## GeP (germanium phosphide) (P-3m1)
r²SCAN+D3(BJ) results
remark: doubtful: it relaxed to a cell whose proportions differ from the given one's by over 8%
volume: 22 Å³/atom
measured: GeP (C2/m): volume 20.75 Å³/atom (90 K, diffraction)

## Ga3AlSb4 (Amm2)
HSEsol results
volume: 28 Å³/atom

## Ge2N2O (Imm2), -0.8% biaxial strain in the (001) plane
MACE-MPA-0+D3(BJ) (machine-learned potential) results
volume: 14 Å³/atom
measured: unstrained Ge2N2O (Cmc21): volume 13.68 Å³/atom (diffraction)

## PtCoO2 (platinum cobalt oxide) (R-3m), +2.4% biaxial strain in the (0001) plane
vdW-DF-cx results
volume: 11 Å³/atom

## CuZn2Al (I-4m2)
r²SCAN+SOC results
volume: 14 Å³/atom

## S (P3221), +0.75% uniaxial strain along [0001]
PET-OMat-S+D3(BJ) (machine-learned potential) results
volume: 23 Å³/atom
measured: unstrained S (Fddd): volume 25.76 Å³/atom (298 K, diffraction)

## MgZn3S2Se2 (Fmm2)
PET-OMat-S (machine-learned potential) results
volume: 23 Å³/atom

## SnZn2SeS3 (Cm)
PBEsol results
volume: 23 Å³/atom

## Hg2LiBSe4 (I-4), +3% biaxial strain in the (001) plane
PBE0 results
volume: 23 Å³/atom

## Zr4SiC2Sb (P-6m2)
PBEsol results
volume: 17 Å³/atom

## ScLaNa2SeS3 (Pm), -1% biaxial strain in the (010) plane
PBEsol results
volume: 23 Å³/atom

## V3NbTa2AsP5 (Cm)
PBEsol results
volume: 14 Å³/atom

## Mg3Pd2CuGa3 (P-62m)
PET-OMat-S (machine-learned potential) results
volume: 16 Å³/atom

## Sn2GeSiO8 (C2/m)
BEEF-vdW results
volume: 11 Å³/atom

## Cu2SiO3 (Cmc2_1)
rVV10 results
volume: 13 Å³/atom

## WK2OCl5 (I4mm)
HSEsol results
volume: 25 Å³/atom

## RhNiP (rhodium nickel phosphide) (F-43m)
OFR2 results
volume: 13 Å³/atom

## zinc metasilicate ilmenite
r²SCAN-L results
volume: 9 Å³/atom
measured: ZnSiO3 (C2/c): volume 11.05 Å³/atom (diffraction)

## GaAl2N3 (gallium aluminum nitride) (P4/nmm), at 20 GPa
r2SCAN results
volume: 8 Å³/atom

## B2 RuV, -1.5% biaxial strain in the (110) plane
SevenNet-l3i5 (machine-learned potential) results
volume: 14 Å³/atom
measured: unstrained RuV (Pm-3m): volume 13.50 Å³/atom (diffraction)

## BaSrCuAg intermetallic (F-43m)
PET-OMat-S (machine-learned potential) results
volume: 31 Å³/atom

## Hf3Fe2Ni intermetallic (P4/mmm)
PBEsol results
volume: 15 Å³/atom

## TiHfGe2O8 (I-4), at 2 GPa
vdW-DF3-opt1 results
volume: 10 Å³/atom

## Fe6Al3VSi2 (iron aluminum vanadium silicide) (Cmmm), +1.6% uniaxial strain along [001]
HSE06 results
volume: 11 Å³/atom